Calculated properties

W4Mo3 [I4/mmm, no. 139] was studied in PET-MAD-S 1.6 (machine-learned potential), where its modulus of rigidity (Hill average) equals 110.5 GPa, its Young's modulus (Voigt–Reuss–Hill average) equals 283.2 GPa, its stiffness matrix element C11 equals 366.8 GPa, its stiffness matrix element C12 equals 135.8 GPa, its stiffness matrix element C13 equals 140.1 GPa and its stiffness matrix element C33 equals 376.8 GPa. NiCu2 [Cmcm, no. 63] was studied in EAM (force field), where its modulus of rigidity (Hill average) equals 58.01 GPa, its Young's modulus (Voigt–Reuss–Hill average) equals 151.9 GPa, its ν_VRH equals 0.309, its longitudinal sound velocity vl (polycrystalline) equals 4.894 km s⁻¹, its polycrystalline transverse sound velocity equals 2.570 km s⁻¹ and its Debye characteristic temperature from elastic data equals 376.8 K. Within optPBE-vdW, delafossite silver indium oxide is found to have a modulus of rigidity (Hill average) of 29.68 GPa, a Young's modulus (Voigt–Reuss–Hill average) of 81.59 GPa, a stiffness matrix element C11 of 157.8 GPa, a stiffness matrix element C12 of 63.70 GPa and a stiffness matrix element C13 of 72.07 GPa. MgCdS2 [P4/mmm] was studied in PBEsol, where its modulus of rigidity (Hill average) equals 44.31 GPa, its Young's modulus (Voigt–Reuss–Hill average) equals 112.8 GPa, its stiffness matrix element C11 equals 141.5 GPa, its stiffness matrix element C12 equals 56.53 GPa, its stiffness matrix element C13 equals 49.71 GPa and its stiffness matrix element C33 equals 147.8 GPa. Within PET-OMat-S (machine-learned potential), FeCoPtMn5 [Pmm2] is found to have a modulus of rigidity (Hill average) of 96.81 GPa, a Young's modulus (Voigt–Reuss–Hill average) of 206.2 GPa, a ν_VRH of 0.065, a longitudinal sound velocity vl (polycrystalline) of 4.521 km s⁻¹, a polycrystalline transverse sound velocity of 3.084 km s⁻¹ and a Debye characteristic temperature from elastic data of 438.1 K. MnTiF6 (manganese fluorotitanate) [Fm-3m, no. 225] was studied in PBEsol, where its modulus of rigidity (Hill average) equals 30.34 GPa, its Young's modulus (Voigt–Reuss–Hill average) equals 81.06 GPa, its stiffness matrix element C11 equals 184.3 GPa, its stiffness matrix element C12 equals 31.30 GPa, its stiffness matrix element C44 equals 14.46 GPa and its max. atomic spin moment ms equals 4.518 μ_B. Within PET-OMAD-S+D3(BJ) (machine-learned potential), InGa2Te3 [C2/m, no. 12] is found to have a modulus of rigidity (Hill average) of 16.33 GPa, a Young's modulus (Voigt–Reuss–Hill average) of 41.68 GPa and a ν_VRH of 0.277. Within PBEsol, Rb2NaP [P63/mmc, no. 194] is found to have a modulus of rigidity (Hill average) of 9.39 GPa, a Young's modulus (Voigt–Reuss–Hill average) of 23.51 GPa, a stiffness matrix element C11 of 32.32 GPa, a stiffness matrix element C12 of 12.17 GPa and a stiffness matrix element C13 of 9.91 GPa. Within SevenNet-l3i5 (machine-learned potential), Au5In [P2/m, no. 10] is found to have a modulus of rigidity (Hill average) of 6.52 GPa, a Young's modulus (Voigt–Reuss–Hill average) of 19.17 GPa, a ν_VRH of 0.471, a longitudinal sound velocity vl (polycrystalline) of 2.700 km s⁻¹, a polycrystalline transverse sound velocity of 0.636 km s⁻¹ and a Debye characteristic temperature from elastic data of 81.19 K. Within PET-OMat-S (machine-learned potential), Cu5SnSi [P4/mmm] is found to have a modulus of rigidity (Hill average) of 34.91 GPa, a Young's modulus (Voigt–Reuss–Hill average) of 94.90 GPa, a stiffness matrix element C11 of 179.5 GPa, a stiffness matrix element C12 of 61.47 GPa, a stiffness matrix element C13 of 94.01 GPa and a stiffness matrix element C33 of 154.8 GPa. Within MACE-MPA-0 (machine-learned potential), Ti3Ni2Ga3 [P-62m, no. 189] is found to have a modulus of rigidity (Hill average) of 58.77 GPa, a Young's modulus (Voigt–Reuss–Hill average) of 153.7 GPa, a stiffness matrix element C11 of 216.6 GPa, a stiffness matrix element C12 of 98.80 GPa, a stiffness matrix element C13 of 104.5 GPa and a stiffness matrix element C33 of 159.6 GPa. HfPt2S6 [C2/m, no. 12] was studied in MACE-MPA-0+D3(BJ) (machine-learned potential), where its modulus of rigidity (Hill average) equals 20.49 GPa, its Young's modulus (Voigt–Reuss–Hill average) equals 54.10 GPa and its ν_VRH equals 0.321. RuCo4Ni3 [Pmm2, no. 25] was studied in r2SCAN (remark: doubtful), where its modulus of rigidity (Hill average) equals 87.16 GPa, its Young's modulus (Voigt–Reuss–Hill average) equals 230.6 GPa, its ν_VRH equals 0.323, its longitudinal sound velocity vl (polycrystalline) equals 5.908 km s⁻¹, its polycrystalline transverse sound velocity equals 3.022 km s⁻¹ and its Debye characteristic temperature from elastic data equals 451.1 K. Ni8Ga [I4/mmm] was studied in PET-OMat-S (machine-learned potential), where its modulus of rigidity (Hill average) equals 80.57 GPa, its Young's modulus (Voigt–Reuss–Hill average) equals 212.4 GPa, its stiffness matrix element C11 equals 329.5 GPa, its stiffness matrix element C12 equals 93.15 GPa, its stiffness matrix element C13 equals 162.4 GPa and its stiffness matrix element C33 equals 258.5 GPa. TiNi5Cu10 [Cmmm, no. 65] was studied in MACE-MPA-0 (machine-learned potential), where its modulus of rigidity (Hill average) equals 55.13 GPa, its Young's modulus (Voigt–Reuss–Hill average) equals 146.8 GPa, its ν_VRH equals 0.332, its longitudinal sound velocity vl (polycrystalline) equals 5.066 km s⁻¹, its polycrystalline transverse sound velocity equals 2.543 km s⁻¹ and its Debye characteristic temperature from elastic data equals 372.0 K. Within LDA, In2S2Se [R-3m, no. 166] is found to have a modulus of rigidity (Hill average) of 27.87 GPa, a Young's modulus (Voigt–Reuss–Hill average) of 70.57 GPa, a stiffness matrix element C11 of 126.3 GPa, a stiffness matrix element C12 of 44.90 GPa and a stiffness matrix element C13 of 29.32 GPa. Within PET-OMAD-S (machine-learned potential), CaMgGa4 [P6/mmm, no. 191] is found to have a modulus of rigidity (Hill average) of 25.63 GPa, a Young's modulus (Voigt–Reuss–Hill average) of 65.20 GPa, a stiffness matrix element C11 of 85.37 GPa, a stiffness matrix element C12 of 46.29 GPa, a stiffness matrix element C13 of 23.58 GPa and a stiffness matrix element C33 of 76.51 GPa. Within CHGNet 0.3.0 (machine-learned potential), BaHfAs2O8 [P-3m1] is found to have a modulus of rigidity (Hill average) of 9.12 GPa, a Young's modulus (Voigt–Reuss–Hill average) of 25.90 GPa, a stiffness matrix element C11 of 93.08 GPa, a stiffness matrix element C12 of 86.12 GPa, a stiffness matrix element C13 of 27.96 GPa and a stiffness matrix element C33 of 59.96 GPa. Within PBEsol, NiCdC6N6 [Fm-3m, no. 225] is found to have a modulus of rigidity (Hill average) of 11.37 GPa, a Young's modulus (Voigt–Reuss–Hill average) of 31.67 GPa, a stiffness matrix element C11 of 93.24 GPa, a stiffness matrix element C12 of 27.23 GPa and a stiffness matrix element C44 of 4.48 GPa. Within PBEsol, TiV4Mo [F-43m] is found to have a modulus of rigidity (Hill average) of 34.71 GPa, a Young's modulus (Voigt–Reuss–Hill average) of 98.35 GPa, a stiffness matrix element C11 of 250.1 GPa, a stiffness matrix element C12 of 170.0 GPa, a stiffness matrix element C44 of 31.54 GPa and a ν_VRH of 0.417. Within r2SCAN, ZnFe2O4 (zinc iron oxide) [Imma, no. 74] is found to have a modulus of rigidity (Hill average) of 69.61 GPa, a Young's modulus (Voigt–Reuss–Hill average) of 186.3 GPa, a max. atomic spin moment ms of 3.936 μ_B, a ν_VRH of 0.338 and a longitudinal sound velocity vl (polycrystalline) of 7.231 km s⁻¹. Experimentally, ZnFe2O4 (Fd-3m) has a shear modulus of 62.5 GPa (single crystal, Hill average of ultrasonic elastic constants of Watanabe et al.), an ordered moment of 3 μB (single crystal, for Fe, 6 K, single-crystal neutron diffraction) and a longitudinal speed of sound of 7.276 km/s (Hill average of ultrasonic elastic constants of Li et al.). Within PET-OMAD-S (machine-learned potential), AuCu2GaS4 [P1, no. 1] is found to have a modulus of rigidity (Hill average) of 17.85 GPa, a Young's modulus (Voigt–Reuss–Hill average) of 50.10 GPa, a Γ-point frequency of the computational cell's topmost phonon branch of 337.5 cm⁻¹, a ΔE relative to the I-42m configuration of 0.359 meV/atom, a ν_VRH of 0.404 and a longitudinal sound velocity vl (polycrystalline) of 4.358 km s⁻¹. NaLiAgF6 [P-31c, no. 163] was studied in SevenNet-l3i5 (machine-learned potential), where its modulus of rigidity (Hill average) equals 11.03 GPa, its Young's modulus (Voigt–Reuss–Hill average) equals 29.29 GPa, its stiffness matrix element C11 equals 52.88 GPa, its stiffness matrix element C12 equals 31.44 GPa, its stiffness matrix element C13 equals 20.71 GPa and its stiffness matrix element C33 equals 27.34 GPa. Ba6MgZn2In3 [Immm, no. 71] was studied in PET-OMat-S (machine-learned potential), where its modulus of rigidity (Hill average) equals 12.24 GPa, its Young's modulus (Voigt–Reuss–Hill average) equals 31.07 GPa, its ν_VRH equals 0.269, its longitudinal sound velocity vl (polycrystalline) equals 2.835 km s⁻¹, its polycrystalline transverse sound velocity equals 1.593 km s⁻¹ and its Debye characteristic temperature from elastic data equals 157.0 K.